Computed values

According to r2SCAN, the (100) surface plane of BaCu2P2 (space group P4/nmm) (t_film = 4.2 Å) has an electronic density of states near the Fermi level (within about 0.2 eV) of 0.415 states/eV per atom.

According to v2-sregTM, the (11-20) surface of Pt3Ag (space group R-3m) (6.9 Å film) has a work function Φ of 4.68 eV.

According to HSE06, the (11-20) surface plane of Ba2SnTe3 (space group P-3m1) (t_film = 4.8 Å) has a ⟨dNN⟩ of 3.115 Å, a distance between the top and bottom atomic planes of the slab of 2.317 Å and a minimum distance between any two atoms of 2.890 Å.

According to HSE06, HgO3Pb (space group R-3) has a calculated energy of the lowest unoccupied state relative to the highest occupied state of 0.087 eV.

According to PBEsol, Se substituting for Te in SnTe2 (space group Pa-3) (1 in 16) (remark: doubtful: the average over energy may be far from the value at the Fermi level itself, and can even change the other way) has an electronic density of states near the Fermi level (within about 0.4 eV) of 0.334 states/eV per atom.

According to HSE06, Ir substituting for Ag in AgAlO2 (space group Pna21) (1 in 8) has a calculated largest energy gap near the Fermi level of 1.647 eV and a calculated energy of the lowest unoccupied state relative to the highest occupied state of 1.647 eV. As measured, undoped AgAlO2 (Pna21) has a band gap of 2.83 eV.

At the rev-vdW-DF2 level, Cu6Ni (space group P-1) shows an electronic density of states near the Fermi level (within about 0.4 eV) of 0.468 states/eV per atom.

At the PBEsol+U level, Ga3InO16V4 (space group C2) (remark: doubtful: it includes the strain energy of another functional's geometry) shows an E_mix (ref. InVO4 and GaVO4, both P2/c) of 12.65 meV atom⁻¹.

At the HSE06 level, a substitutional gold impurity at the tin site (Au_Sn) in 2H-S2Sn (space group P-3m1) (1/9 substitution) (remark: doubtful: it includes the strain energy of another functional's geometry) shows a substitutional energy of 2.64 eV.

According to HISS+SOC, CaGa2N4Si (space group I-42m) has a calculated electronic band gap of 3.95 eV.

At the r2SCAN level, the (10-10) surface plane of Ba3PoSe2 (space group P-3m1) (t_film = 16.4 Å) shows a calculated electronic band gap of 1.51 eV.

At the PBEsol level, Co2S2Sc7 (space group Imm2) shows a lowest zone-centre optic mode frequency (negative when imaginary) of 87.84 cm⁻¹.